Computed values

## Mn3O4 (space group Fd-3m), at 8 GPa
MACE-MPA-0 (machine-learned potential) results
atomic volume: 11 Å^3/atom
experiment: Mn3O4 (I41/amd) at ambient pressure: volume 11.21 Å³/atom (diffraction)

## tetragonal lead zirconate titanate 50/50 (space group P4/mmm), under 5 GPa pressure
DFT (PBEsol) results
atomic volume: 13 Å^3/atom

## tetragonal B2AsSb (space group P-4m2), under biaxial strain of -2% in the (001) plane
MACE-MPA-0+D3(BJ) (machine-learned potential) results
atomic volume: 15 Å^3/atom

## Na2La2Si3O10 (space group I4/mmm)
DFT (PBEsol) results
atomic volume: 11 Å^3/atom

## rhombohedral SrCu3AuSb2 (space group R3m)
DFT (PBEsol) results
atomic volume: 20 Å^3/atom

## orthorhombic W2MoO9 (space group Cmmm), under biaxial strain of -1.5% in the (010) plane
DFT-LDA results
atomic volume: 14 Å^3/atom

## CsRbPb2Br6 (space group P4/mmm)
DFT (PBE) results
atomic volume: 43 Å^3/atom

## SOD-magnesium monoxide
DFT (PBEsol) results
atomic volume: 15 Å^3/atom
experiment: MgO (Fm-3m): volume 9.33 Å³/atom (298 K, diffraction)

## WC-type tantalum(III) nitride, uniaxial [1-100] strain of +2.4%
MACE-MPA-0 (machine-learned potential) results
atomic volume: 11 Å^3/atom
experiment: unstrained TaN (P-6m2): volume 10.78 Å³/atom (diffraction)

## tetragonal Al6P5As (space group P-4m2)
DFT (PBEsol) results
atomic volume: 21 Å^3/atom

## GaInN2 (space group R-3m)
PET-OMAD-S+D3(BJ) (machine-learned potential) results
atomic volume: 11 Å^3/atom

## orthorhombic silicon ditelluride (space group Ibam)
DFT-LDA results
atomic volume: 31 Å^3/atom

## In2GaAl2P5 (space group Cm), +1.5% biaxial strain in the (100) plane
GFN1-xTB (tight binding) results
atomic volume: 24 Å^3/atom

## monoclinic SiGe3O8 (space group C2), under biaxial strain of -1.6% in the (010) plane
PET-MAD-S 1.6 (machine-learned potential) results
atomic volume: 14 Å^3/atom

## tetragonal AlGaAs2 (space group P-4m2), under biaxial strain of +1.6% in the (001) plane
GFN1-xTB (tight binding) results
atomic volume: 23 Å^3/atom

## Ga4N3P (space group Imm2)
GFN1-xTB (tight binding) results
atomic volume: 15 Å^3/atom